DFT results

## ordered KCaAs₀.₂₅P₀.₇₅ (I4mm)
GGA-PBEsol results
atomic volume: 31 Å3/atom

## tetragonal cesium superoxide (I4/mmm)
GGA-PBEsol results
atomic volume: 22 Å3/atom
experiment: volume 24.55 Å³/atom (diffraction)

## ordered PbSn₀.₅Si₀.₅P₂ (I4̄)
LDA results
remark: doubtful: it relaxed to a cell whose proportions differ from the given one's by over 8%
lowest Γ-point phonon frequency excluding acoustic modes (imaginary reported as negative): 36.47 cm⁻¹

## Cu₉Ni (Cm)
MEAM (force field) results
Hill shear modulus: 54.04 GPa
E_VRH: 144.3 GPa
Poisson's ratio (Voigt–Reuss–Hill average): 0.335
vL (polycrystal): 4.938 km s⁻¹
shear sound speed (polycrystalline): 2.459 km s⁻¹
Debye characteristic temperature from elastic data: 361.7 K

## TaW₃S₂Se₄Te₂ (P3m1)
rev-vdW-DF2 results
ΔEf: -0.5 eV atom⁻¹

## chlorogermane (Cmc2₁), at 1 GPa
HSE06+D3 results
computed band gap: 6.0 eV

## Au₄Sc₃ (I4/mmm)
HSE03 results
N(E) within ~0.2 eV of EF: 0.619 states/eV per atom

## Fe2PtCu8 (C2/m)
TM results
remark: doubtful: it includes the strain energy of another functional's geometry
ΔEf: 0.0 eV atom⁻¹